Computed values

Formula, Symmetry, Case, experimental value, Theory, Result
Nowotny–Juza lithium zinc nitride, -, -, band gap = 1.91 eV (at an unstated temperature), QSGW with the vertex, fundamental gap from vertex-corrected quasiparticle self-consistent GW 2.45 eV; lowest direct QP bandgap (QSGW incl. vertex correction) 2.45 eV
copper(II) chromate (CuCrO4), "P-1, triclinic", (010) facet, -, r2SCAN+U+rVV10, surface energy γ 0.28 J/m^2